First-principles data

DFT (PBEsol) run on BaCdO2 in R-3m finished: static dielectric constant κ = 26.5
r2SCAN meta-GGA run on Ti3N4 in C2/m finished: hole effective mass m_h* harmonically averaged over directions = 0.529 mₑ
DFT-LDA run on Y4O in Pm-3m finished: bulk elastic modulus = 72 GPa
DFT-LDA run on AgHg2GaS4 in I-42m finished: atomic volume = 22.6 Å³/atom
DFT (PBEsol) run on MgNiCuSn in F-43m finished: average DOS within approximately ±0.2 eV of the Fermi level = 0.293 states/eV per atom, average Fermi velocity = 8.999 10⁵ m/s, VRH shear modulus G = 42.34 GPa, VRH-averaged elastic modulus E = 112.8 GPa, single-crystal elastic constant C11 = 134.6 GPa, single-crystal elastic constant C12 = 100.2 GPa
HSE06+D3(BJ) run on In3GaSe2S2 in R3m, under an applied pressure of 6 GPa finished: lowest zone-center optical phonon frequency (negative if imaginary) = 38.30 cm⁻¹
MACE-MPA-0+D3(BJ) (machine-learned potential) run on Rb2Li2ZnCdSe4 in C222 finished: atomic volume = 25.1 Å³/atom
HLE17 run on KHI2 in I4/mcm finished: CBM effective mass = 1.05 mₑ
PET-OMAD-S (machine-learned potential) run on RbCsSc2S4 in P-6m2 finished: atomic volume = 24.1 Å³/atom
ωB97X run on monoclinic Cu2SiS3, applied [010]–[100] shear of +3.6% finished: calculated bandgap = 7.48 eV [lab value: unstrained Cu2SiS3 (Cc): band gap 2.56 eV (powder)]
r2SCAN meta-GGA run on rhombohedral potassium niobium oxide in R3m finished: lowest zone-center optical phonon frequency (negative if imaginary) = 187.0 cm⁻¹, orientation-averaged phonon thermal conductivity at 300 K = 9.562 W/m·K, κ_lat ⊥ c at 300 K = 9.715 W/m·K, κ_L along the c axis at 300 K = 9.257 W/m·K, Tr(κ_L)/3 at 300 K with zero isotopic mass variance = 9.623 W/m·K [lab value: KNbO3 (orthorhombic, Amm2): thermal conductivity 4 W/(m K)]
PET-OMat-S (machine-learned potential) run on TaAl2 in Cmmm (remark: without LO-TO splitting) finished: maximum zone-center phonon frequency (no LO-TO splitting) = 335 cm⁻¹
r2SCAN+D3(BJ) run on Hf4TiS6Se4 in P3m1, -0.5% axial strain in the [1-100] direction finished: lowest zone-center optical phonon frequency (negative if imaginary) = 12.96 cm⁻¹
r2SCAN+D3(BJ)-ATM run on Sc2N in P63mc, +3.6% biaxial strain in the (11-20) plane, other dimensions held finished: average DOS within approximately ±0.2 eV of the Fermi level = 0.772 states/eV per atom, E_strain = 30.94 meV atom⁻¹, average in-plane stress (σ_xx + σ_yy)/2 (tensile > 0) = 8.001 GPa
r2SCAN meta-GGA run on Hf3N2O3 in Cmcm, on the lattice of Ti3N2O3 finished: mean nearest-neighbor separation = 1.949 Å, average nearest-neighbor distance at the 6-coordinate Hf site = 2.012 Å
PET-MAD-S 1.6 (machine-learned potential) run on GaAl2BN4 in I-42m, under an applied pressure of 9 GPa finished: atomic volume = 9.0 Å³/atom
PET-OMat-S (machine-learned potential) run on PtRhB2 in F222 (remark: doubtful: the cell and its end members may not have kept one structure) finished: alloy formation enthalpy from the I4/mmm parent compounds PtB and RhB = -19.95 meV atom⁻¹
rVV10 run on GeHgSe2 in R3m finished: atomic volume = 28.5 Å³/atom
HSE06 hybrid DFT run on ScPdNi4 in F-43m, -3% uniaxial strain along [110] finished: average DOS within approximately ±0.2 eV of the Fermi level = 0.736 states/eV per atom, E_strain = 7.356 meV atom⁻¹, axial stress under uniaxial loading (tensile positive) = -6.688 GPa
DFT (PBEsol) run on Ta2HfSi6 in C222 (remark: without LO-TO splitting) finished: maximum zone-center phonon frequency (no LO-TO splitting) = 399 cm⁻¹
SevenNet-l3i5 (machine-learned potential) run on FeRh2In in P4/mmm, under an applied pressure of 12 GPa finished: lowest zone-center optical phonon frequency (negative if imaginary) = 100.8 cm⁻¹
r2SCAN+SOC run on CuSiAsTe in R3m finished: atomic volume = 23.4 Å³/atom
r2SCAN meta-GGA run on TaRhCo in P63/mmc finished: lowest zone-center optical phonon frequency (negative if imaginary) = 73.59 cm⁻¹
HSE06 hybrid DFT run on Cs3La3S3Te2Se in Cm finished: atomic volume = 36.7 Å³/atom